{"compound": "luzonite Cu3AsS4", "method": "r2SCAN+rVV10", "theoretical E_gap [eV]": 0.00, "experiment": "band gap 1.2 eV"}
{"compound": "double perovskite NbLuBa2O6", "method": "DFT-r2SCAN", "energy released on reacting with solid Si [eV per Si atom]": 1.09, "weight gain in the first step of silicon uptake [%]": 8.1}
{"compound": "Pb2KCsF6", "space_group": "I-42m", "method": "DFT-r2SCAN", "theoretical E_gap [eV]": 3.68}
{"compound": "VLiRb2O4", "space_group": "Cmc21", "method": "DFT-PBE", "volume [A^3/atom]": 17.7, "experiment": "volume 17.05 Å³/atom (diffraction)"}
{"compound": "K2TiO3 (potassium metatitanate)", "space_group": "Cmcm", "method": "DFT-r2SCAN", "energy required to release solid K2O [eV per formula unit]": 2.14}
{"compound": "CsReF8 (cesium octafluororhenate(VII))", "space_group": "P4/nmm", "method": "DFT-r2SCAN", "enthalpy of formation [eV/atom]": -2.49}
{"compound": "HgCs2SiO4", "space_group": "C2", "method": "r2SCAN+rVV10", "modulus of rigidity [GPa]": 17, "E [GPa]": 47}
{"compound": "CoAgK3O4", "space_group": "C2", "method": "DFT-r2SCAN", "net magnetization [μB per atom]": 0.00}